Computed values

Compound & Symmetry & System & experiment & Functional & Remark & Result \\
\hline
Li6CSe & P-6m2 & - & - & DFT (PBE) & - & formation energy -0.3 eV/atom \\
BVO₄ & #82 & +0.8% strain applied along the [110] axis & - & vdW-DF & - & volume 14 Å³/atom \\
HfNb₂Mo₃N₆ & #187 & P6̄m2 atomic arrangement with 33% mixed pairs & - & LAK & doubtful: it includes the strain energy of another functional's geometry & energy relative to the P3m1 order 3.466 meV/atom \\
rhombohedral aluminum carbide & - & ε_biax = +4.5% in the (112̄0) plane & unstrained Al4C3 (R-3m): band gap 3.0 eV (approximate value) & r2SCANh & - & computed band gap 1.8 eV \\
VW & I41/amd & - & - & DFT (PBEsol) & - & volume 14 Å³/atom \\
IrCu₂ & #164 & - & - & DFT (PBE) & - & volume 13 Å³/atom \\
Zr₂TiO₆ & #71 & - & - & SevenNet-l3i5 (machine-learned potential) & - & formation energy -3.1 eV/atom \\
MgSnP₂ & #160 & - & - & DFT-LDA & - & volume 24 Å³/atom \\
TaHfC₂ & #123 & - & - & DFT (PBEsol) & - & bulk modulus 300 GPa \\
rock-salt cadmium telluride & - & - & CdTe (F-43m): volume 34.01 Å³/atom (diffraction) & r2SCAN meta-GGA & - & volume 28 Å³/atom \\
Tl2Y2S3O & Pm & -1% biaxial strain in the (001) plane & - & r2SCAN+rVV10 & - & computed smallest direct gap 2.129 eV \\
CaPd₂Si₂ & #139 & external pressure of 6 GPa & - & BLYP & - & density of states within about 0.2 eV of the Fermi level 0.518 states/eV per atom \\
Ge5Sn & I-4m2 & +1.5% uniaxial strain along [001], other dimensions held & - & DFT (PBE) & - & computed band gap 0.0 eV \\
Zr2GeSiO8 & P3 & - & - & PBE+SOC & - & computed smallest direct gap 4.889 eV \\
Al₄PAsSb₂ & #160 & - & - & SCAN & - & computed smallest direct gap 0.727 eV \\
CsAu₃O₂ & #164 & - & - & DFT (PBE) & without LO-TO splitting & highest zone-center phonon 500 cm-1 \\
ordered Mo₀.₅W₀.₅S₂ & - & sheet & - & DFT (PBE) & - & electron affinity 4.2 eV \\
GdSn₃ & #123 & - & GdSn3 (AuCu3 type, Pm-3m): formation enthalpy -48.78 kcal/mol, or -0.5288 eV/atom (298 K, DTA) & DFT (PBEsol) & - & formation energy -0.6 eV/atom \\
MgSnO3 & Pnma & - & - & HSE06@PBE & - & computed smallest direct gap 3.867 eV \\
cubic calcium fluoride & - & ε_biax = -1% in the (001) plane & unstrained CaF2 (Fm-3m): band gap 12.6 eV & HSE06@PBE & - & computed band gap 9.3 eV \\
Zr₂Ge₂PBr & #99 & - & - & PET-MAD-S 1.6 (machine-learned potential) & - & elastic constant C44 68.38 GPa; Poisson's ratio (Hill average) 0.241; longitudinal speed of sound in a polycrystal 5.402 km/s; transverse speed of sound in a polycrystal 3.154 km/s; elastic Debye temperature 390.3 K \\
TaMnFe & #38 & -3% strain applied along the [100] axis & - & PET-OMat-S (machine-learned potential) & - & volume 13 Å³/atom \\
Hf2ZrS6 & C2/m & - & - & PET-OMat-S+D3(BJ) (machine-learned potential) & - & volume 22 Å³/atom \\
PdSeS & #14 & ε_biax = +1% in the (001) plane & - & rev-vdW-DF2 & - & longest distance from Pd to its first shell of neighbours 2.462 Å; strain normal to the (001) plane -0.443 % \\